Within rMS-RPBEl, an As substitutional on S (AsS) in tetragonal In2GeSTe2 (I4mm, no. 107) (1 in 5) (remark: doubtful: it includes the strain energy of another functional's geometry) is found to have a substitutional energy of 0.23 eV.
Within HSE06, the tetragonal Sr2Ca2Bi2S (100) surface (I4/mmm, no. 139) (10.3 Å film) is found to have an IP of 3.43 eV.
Within rigid-ion Morse (force field), rhombohedral Zn4SiGe3O12 (R3, no. 146) is found to have a transverse acoustic velocity v_T in polycrystalline form of 4.279 km s⁻¹ and a θ_D from elastic constants of 676.3 K.
A neutral Ir vacancy (VIr) (site 1 of 2) in orthorhombic Ti3Nb3Ir2 (Pmm2, no. 25) (32-atom cell, from the pure elements) was studied in r2SCAN+D3(BJ), where its formation energy E_f equals 5.70 eV.
the trigonal Co2AgAl (11-20) surface (P3m1, no. 156) (4.0 Å film) was studied in PBEsol+DMFT, where its largest long-lived d-shell local moment in the paramagnetic state equals 1.702 μ_B and its largest instantaneous d-electron local moment equals 1.901 μ_B.
Within r2SCAN, a thin (100)-oriented layer of FeSb2O6 (about 9 Å thick) is found to have a net magnetic moment μ of 0.47 μB per atom.
Within r2SCAN, RuO2 (C2/m) is found to have a DOS near E_F (about ±0.2 eV) of 0.506 states/eV per atom.
hexagonal SrAl2O4 (P6_3, no. 173) was studied in PBEsol, where its lattice parameter a equals 8.898 angstrom and its c-axis lattice parameter equals 8.371 angstrom. As measured, SrAl2O4 (P63) has a = 8.926, c = 8.498 Å (diffraction).
Within HSE06, a neutral P-on-Cu antisite (next to 10 Cu and 2 P) in Cu8P (I4/mmm) (27-atom cell) is found to have a DOS near E_F (about ±0.4 eV) of 0.243 states/eV per atom.
A Pb substitutional on Ga (PbGa) (next to 3 Pd, 2 Pt and 6 Ti) in hexagonal Ti2PtPdGa2 (P-6m2, no. 187) (1 in 12) was studied in r2SCAN+SOC (remark: doubtful: it includes the strain energy of another functional's geometry), where its substitutional energy equals 1.53 eV.
Within MACE-MPA-0+D3(BJ) (machine-learned potential), a Te substitutional on S (TeS) (site 2 of 3) in triclinic Cu2ZnSnS3Se (P1, no. 1) (1 in 12) is found to have a substitutional energy of 1.02 eV.
Within r2SCAN, the (110) surface of InCu3O2 (Cmce) (11.4 Å film) is found to have an electron affinity (EA) of 4.00 eV.
Within PBEsol, neutral antisite Al on the Cu sublattice (AlCu) (site 2 of 2) in tetragonal Ti2RhPtCu2Al2 (P-4m2, no. 115) (32-atom cell, from the pure elements) is found to have a formation energy E_f of -0.19 eV.
monoclinic Mg2Pd3Zn4 (C2/m, no. 12) was studied in PBEsol, where its DOS near E_F (about ±0.2 eV) equals 0.298 states/eV per atom.
tetragonal Ru2Al3 (I4/mmm, no. 139) was studied in HISS, where its DOS near E_F (about ±0.4 eV) equals 0.177 states/eV per atom.
A neutral Al vacancy in Ca2Rh3Al (R-3m) (24-atom cell, from the pure elements) was studied in rev-vdW-DF2 (remark: doubtful: it includes the strain energy of another functional's geometry), where its formation energy E_f equals 3.08 eV.
the L12 Ni3Sn (111) surface (8.5 Å film) was studied in PBEsol, where its WF equals 4.76 eV.
Within HSE06, the trigonal PdNi5 (10-10) surface (P-3m1, no. 164) (4.4 Å film) (remark: doubtful: it includes the strain energy of another functional's geometry) is found to have a surface formation energy of 1.66 J m-2.
A neutral Fe vacancy (VFe) (next to 3 Fe and 9 Ni) in triclinic Fe4PdNi7 (P-1, no. 2) (24-atom cell) was studied in r2SCAN, where its DOS near E_F (about ±0.4 eV) equals 0.800 states/eV per atom, its near-E_F spin polarization equals -64.04 %, its net μ_spin per cell equals 31.86 μ_B and its maximum local spin moment equals 3.191 μ_B.
Within vdW-DF, tetragonal Y2NbVSe8 (I-4, no. 82) (remark: doubtful: the cell and its end members may not have kept one structure) is found to have an E_mix (ref. YVSe4 and YNbSe4, both I41/a) of 2.227 meV atom⁻¹.
A Sn substitutional on Al (SnAl) in tetragonal SrScPd2Al (I-4m2, no. 119) (1 in 5) was studied in r2SCAN, where its DOS near E_F (about ±0.4 eV) equals 0.677 states/eV per atom.
Within LDA, Sn substituting for Mg in Mg2C (Fm-3m) (1 in 32) (remark: doubtful: it includes the strain energy of another functional's geometry) is found to have a substitutional energy of 3.00 eV.
hexagonal CoFe (P-6m2, no. 187) was studied in PBEsol, where its computed E_gap equals 0.00 eV. As measured, CoFe (phase not stated) has a band gap of 0 eV (metallic, no gap).
A Cd substitutional on Cu (CdCu) in monoclinic Li5CuO4 (C2/m, no. 12) (1 in 7) was studied in PET-OMat-S (machine-learned potential), where its substitutional energy equals 0.80 eV.
Within optB88-vdW, trigonal Hf2SnS4Se2 (P-3m1, no. 164) is found to have a computed widest band gap in the vicinity of the Fermi level of 0.474 eV and a computed HOMO-LUMO gap of 0.474 eV.
An Au substitutional on Mg (AuMg) (site 2 of 2) in orthorhombic Mg2Cd4SeTe5 (Pmm2, no. 25) (1 in 4) was studied in HSE06 (remark: doubtful: it includes the strain energy of another functional's geometry), where its substitutional energy equals 2.87 eV.
The (010) surface of CsLiCdO2 (P-1) (22.5 Å film) was studied in HSE06, where its computed E_gap equals 2.64 eV.
the rhombohedral YHfN2 (11-20) surface (R-3m, no. 166) (4.9 Å film) was studied in MVS, where its DOS near E_F (about ±0.2 eV) equals 0.515 states/eV per atom.
A Li substitutional on Sn (LiSn) in 2H-SnS2 (16.7% Li) was studied in HSE06, where its computed widest band gap in the vicinity of the Fermi level equals 0.709 eV, its computed HOMO-LUMO gap equals 0.000 eV, its net μ_spin per cell equals 2.999 μ_B and its maximum local spin moment equals 0.314 μ_B. Measurements on SnS2 (P-3m1) find a band gap of 2.2 eV (n-type).
Within HISS, a Cu substitutional on Rh (CuRh) in orthorhombic ZrRhAs (Pnma, no. 62) (25% Cu) is found to have a DOS near E_F (about ±0.4 eV) of 0.331 states/eV per atom.
the tetragonal NbCo2Al3 (110) surface (P4/mmm, no. 123) (6.0 Å film) was studied in PBEsol, where its surface formation energy equals 2.34 J m-2.
orthorhombic BaIrIn2 (Cmcm, no. 63) was studied in r2SCAN, where its lattice parameter a equals 4.487 angstrom, its lattice parameter b equals 11.66 angstrom, its c-axis lattice parameter equals 8.043 angstrom, its crystallographic density D_x equals 8.829 g cm⁻³, its mean NN distance equals 2.881 angstrom and its minimum distance between any two atoms equals 2.797 angstrom. In the lab, it shows a = 4.433, b = 11.513, c = 8.06 Å (diffraction, on the paper's own axes).